Calculated properties

Y6Co4NiPd in I4/mmm, -1.2% uniaxial strain along [100]; r2SCAN (remark: without LO-TO splitting); highest-frequency Γ mode without LO–TO splitting: 195 1/cm
AuCd-type MoPt, +1% uniaxial strain along [001], other dimensions held; MEAM (force field) (remark: without LO-TO splitting); highest-frequency Γ mode without LO–TO splitting: 329 1/cm
ScTaO4 in Cmc21; SevenNet-l3i5 (machine-learned potential) (remark: without LO-TO splitting); highest-frequency Γ mode without LO–TO splitting: 957 1/cm
InGa2P2As in I-4m2; PET-OMat-S (machine-learned potential) (remark: without LO-TO splitting); highest-frequency Γ mode without LO–TO splitting: 335 1/cm
Na2AlGaS4 in I-4; r2SCAN (remark: without LO-TO splitting); highest-frequency Γ mode without LO–TO splitting: 451 1/cm
Sc2Zr2Ag in I4/mmm; MACE-MPA-0 (machine-learned potential) (remark: without LO-TO splitting); highest-frequency Γ mode without LO–TO splitting: 158 1/cm
In3NAsSb in P3m1; PBEsol (remark: without LO-TO splitting); highest-frequency Γ mode without LO–TO splitting: 483 1/cm
Ir5Cd in P4/mmm; PBEsol (remark: without LO-TO splitting); highest-frequency Γ mode without LO–TO splitting: 200 1/cm
ZrSnS2Te2 in P3m1, +1.5% uniaxial strain along [11-20]; rVV10 (remark: without LO-TO splitting); highest-frequency Γ mode without LO–TO splitting: 280 1/cm
PdAl2 in Fm-3m, +3.6% biaxial strain in the (001) plane; optPBE-vdW (remark: without LO-TO splitting); highest-frequency Γ mode without LO–TO splitting: 299 1/cm
Tl2CdZnF6 in P4/mmm, +1.2% biaxial strain in the (001) plane; PBEsol (remark: without LO-TO splitting); highest-frequency Γ mode without LO–TO splitting: 468 1/cm
HgZn3Se4 in P-43m, on the lattice of HgZn3S4; B3LYP+SOC (remark: without LO-TO splitting); highest-frequency Γ mode without LO–TO splitting: 252 1/cm
AlN in Fm-3m; r2SCAN (remark: without LO-TO splitting); highest-frequency Γ mode without LO–TO splitting: 475 1/cm [experimental value: AlN (F-43m): highest zone-centre phonon 646 cm⁻¹ (film, infrared spectroscopic ellipsometry)]
BaCu2O2 in I41/amd; PBEsol (remark: without LO-TO splitting); highest-frequency Γ mode without LO–TO splitting: 610 1/cm
MgZrZn2 in P4/mmm; r2SCAN (remark: without LO-TO splitting); highest-frequency Γ mode without LO–TO splitting: 244 1/cm
HfSH2 in Pmn21; r2SCAN (remark: without LO-TO splitting); highest-frequency Γ mode without LO–TO splitting: 1495 1/cm